First-principles data

Formula & Symmetry & System & Functional & Remark & Result & observed \\
\hline
In$_3$Ga$_2$Sb$_5$ & C2 & - & SevenNet-0+D3(BJ) (machine-learned potential) & - & frequency of the lowest Γ-point optical mode (negative values denote imaginary frequencies) 45.83 cm^-1 & - \\
zinc-blende ZnS & F$\bar{4}$3m & Se dopant on a S site (SeS), 1 in 16 & DFT-PBEsol & - & energy of substitution 0.38 eV & - \\
rock-salt NaCl & Fm-3m & - & DFT-PBEsol & - & V/N 21.9 Å³/atom & volume 22.42 Å³/atom (295 K, diffraction) \\
cubic CdTe & F$\bar{4}$3m & neutral missing Cd atom (VCd), 32-atom cell, Cd-rich & DFT (LDA) & doubtful & ΔE$_f$ 2.42 eV & - \\
NiGaS$_2$Br$_2$ & - & 2D sheet & DFT-PBEsol & - & density of states within about 0.4 eV of the Fermi energy 0.405 states/eV per atom; spin polarization near E$_F$ 4.80 %; max. atomic spin moment m$_s$ 0.051 μB & - \\
WMo$_3$C$_4$ & Pmm2 & neutral missing Mo atom (VMo) (site 2 of 2), 32-atom cell & revPBE & - & density of states within about 0.4 eV of the Fermi energy 0.322 states/eV per atom & - \\
Li$_4$RhH$_4$ & I4/m & neutral missing H atom (VH), 36-atom cell, from the pure elements & DFT-PBEsol & - & ΔE$_f$ 0.95 eV & - \\
VSnS4 & P2/m & sheet, 2 layers & PBE+D3(BJ) & - & average nearest-neighbour interatomic distance 2.390 Å; vertical distance between the top and bottom atoms 8.421 Å; average spacing between neighboring layers 5.505 Å & - \\
Ga$_3$SeS$_2$ & C2/m & 2D sheet, 1 layer & r2SCAN+rVV10 & - & E$_{vac}$ − E$_{VBM}$ 6.37 eV & - \\
Ta & - & thin (111)-oriented layer, about 13 Å thick & DFT (LDA) & - & density of states within about 0.2 eV of the Fermi energy 1.234 states/eV per atom & - \\
Ga$_5$AlPN$_2$As$_3$ & Pm & - & DFT-PBEsol & - & density ρ 5.065 g/cm^3; average nearest-neighbour interatomic distance 2.166 Å; lattice constant a 6.425 Å; lattice constant b 3.713 Å; c lattice constant 9.062 Å; interaxial angle β in the conventional cell 90.28 ° & - \\
NaBaBi & P31m & neutral missing Bi atom (VBi) (next to 6 Ba and 3 Na), 27-atom cell & PBEsol+D3(BJ) & doubtful: the moment doesn't fit the electron count, so bands are partly filled on this k-mesh & total spin magnetic moment of the cell 0.710 μB; max. atomic spin moment m$_s$ 0.081 μB & - \\
CaHfO2F2 & R3m & - & HSE06@PBE & - & calculated min. direct gap 6.394 eV & - \\
MgZnAsCl & P3m1 & - & PBE+D3(BJ) & doubtful & G$_{VRH}$ 9.58 GPa; Hill Young's modulus E$_H$ 25.98 GPa; elastic constant C$_{11}$ 75.51 GPa; elastic constant C$_{12}$ 56.12 GPa; elastic constant C$_{13}$ 18.37 GPa; elastic constant C$_{33}$ 20.62 GPa & - \\
(110) TiVC$_2$ surface & P4/mmm & 12.6 Å film & DFT-PBEsol & - & work function Φ 4.19 eV & - \\
WTiNbVO$_8$ & Pm & - & DFT (LDA) & doubtful: it includes the strain energy of another functional's geometry & ΔE$_f$ -2.82 eV atom⁻¹ & - \\